Calculated properties

When SrCaCu2As2 [P-3m1] is calculated with DFT-HSE06, the calculated smallest direct gap is 1.029 eV.
We ran rev-vdW-DF2 on W4Se5S3 [Cm] (uniaxially strained by -0.75% along [010]) and found that its volume is 19.6 Å³ per atom.
We ran SevenNet-l3i5 (machine-learned potential) on Mn4Fe2PbSn [P-4m2] (remark: not the ground state; doubtful: it relaxed to a cell whose proportions differ from the given one's by over 8%) and found that its elastic constant C44 is 76.43 GPa and its Poisson's ratio (Hill average) is 0.286.
We ran DFT-PBEsol on BaTl2O4 [Cmcm] (uniaxially strained by +1% along [001]) and found that its volume is 15.6 Å³ per atom.
We ran DFT-PBEsol on La2CuO4 [Cmce] and found that its reflectance at 589 nm is 9.466 %, its refractive index at 589 nm is 1.847, its refractive index at 193 nm is 2.442 and its extinction coefficient at 193 nm is 1.137.
We ran r2SCAN+rVV10 on WNb3S7Te [Pm] ((001) biaxial strain, ε = +2.4%) and found that its longest distance from W to its first shell of neighbours is 2.445 Å and its strain normal to the (001) plane is -0.756 %.
When HfSb [P2_13] is calculated with r2SCAN-L, the density of states within about 0.2 eV of the Fermi level is 0.379 states/eV per atom.
We ran revTPSS on BaZn2Bi2 [I4/mmm] and found that its density of states within about 0.2 eV of the Fermi level is 0.259 states/eV per atom.
When TaP [I41md] (+1% uniaxial strain along [001]) is calculated with DFT-HSE06, the calculated band gap is 0.00 eV. Experiment gives unstrained TaP (I41md) a band gap of 0 eV (metallic, no gap).
When RbYO2 [P6_3/mmc] (under 10 GPa pressure) is calculated with DFT-PBEsol, the shear modulus (Hill average) is 62.95 GPa, the Young's modulus (Hill average) is 162.8 GPa, the elastic constant C11 is 240.8 GPa, the elastic constant C12 is 94.02 GPa and the elastic constant C13 is 77.19 GPa.
We ran DFT-r2SCAN on YLuTa2N4O2 [Fmm2] and found that its mean electron effective mass is 0.46 electron masses.
We ran CAM-B3LYP on Ga8P4As3Sb [P3m1] and found that its calculated band gap is 3.17 eV.
When Pt4CoAl5 [P4/mmm] is calculated with PBEsol+SOC, the density of states within about 0.2 eV of the Fermi level is 0.388 states/eV per atom, the largest spin moment on one atom is 0.663 μB and the largest orbital moment on one atom, in size is 0.028 μB.
We ran MACE-MPA-0 (machine-learned potential) on Ca2Ag2Ni7Au [Pm] and found that its volume is 15.1 Å³ per atom.
We ran r2SCAN+D3(BJ) on chalcopyrite CuInS2 [I-42d] and found that its calculated band gap is 0.39 eV. When it is measured, the band gap is 1.55 eV (chalcopyrite).
When Ta3Fe2Au [P4/mmm] is calculated with DFT-HSE06 (remark: doubtful: a missing or small moment may come from starting with too little spin, or none), the formation energy is 0.27 eV per atom.